{"compound": "GeSb₂Te₄", "space_group": "R3m, No. 160", "system": "2D sheet, number of layers: 1", "method": "vdW-DF2", "remark": "doubtful: it includes the strain energy of another functional's geometry", "formation energy per atom [eV atom⁻¹]": 0.04}
{"compound": "cubic F₂Sr", "method": "DFT-PBE", "remark": "doubtful: it includes the strain energy of another functional's geometry", "formation energy per atom [eV atom⁻¹]": -3.93, "expt.": "formation enthalpy = -1214 kJ/mol (298 K)"}
{"compound": "Al6As4BiSb", "space_group": "C222", "method": "DFT-PBE", "formation energy per atom [eV atom⁻¹]": -0.32}
{"compound": "ilmenite-type GeMgO₃", "space_group": "R-3, No. 148", "method": "DFT-PBEsol", "formation energy per atom [eV atom⁻¹]": -2.27, "expt.": "GeMgO3 (phase not stated): formation enthalpy = -1208.3 kJ/mol (298 K)"}
{"compound": "In₂PbSn", "space_group": "I-42d, No. 122", "method": "DFT-r2SCAN", "remark": "doubtful: it includes the strain energy of another functional's geometry", "formation energy per atom [eV atom⁻¹]": 0.07}
{"compound": "Al₄GaN₈Sc₃", "space_group": "R-3m, No. 166", "method": "DFT-PBEsol", "remark": "doubtful: it includes the strain energy of another functional's geometry", "formation energy per atom [eV atom⁻¹]": -1.47}
{"compound": "NNbTa", "space_group": "P4/nmm, No. 129", "method": "DFT-r2SCAN", "remark": "doubtful: it includes the strain energy of another functional's geometry", "formation energy per atom [eV atom⁻¹]": -0.81}
{"compound": "CaNiPI", "space_group": "R3m", "system": "sheet, 1 layer", "method": "DFT-PBE", "remark": "doubtful: it includes the strain energy of another functional's geometry", "formation energy per atom [eV atom⁻¹]": -0.77}
{"compound": "GeO₃Zn", "space_group": "R32, No. 155", "method": "PBE+D3", "remark": "doubtful: it includes the strain energy of another functional's geometry", "formation energy per atom [eV atom⁻¹]": -1.52}
{"compound": "CaNiP₂Zn", "space_group": "I-4m2, No. 119", "method": "DFT-r2SCAN", "formation energy per atom [eV atom⁻¹]": -0.67}
{"compound": "O₂Si", "space_group": "I-4, No. 82", "method": "DFT (LDA)", "remark": "doubtful: it includes the strain energy of another functional's geometry", "formation energy per atom [eV atom⁻¹]": -3.13, "expt.": "O2Si (alpha, P3121): formation enthalpy = -910.94 kJ/mol (298 K)"}
{"compound": "CdI2-type Cl₂Mg", "method": "rev-vdW-DF2", "formation energy per atom [eV atom⁻¹]": -2.07, "expt.": "Cl2Mg (R-3m): formation enthalpy = -641.7 kJ/mol (298 K, reviewed thermochemical data)"}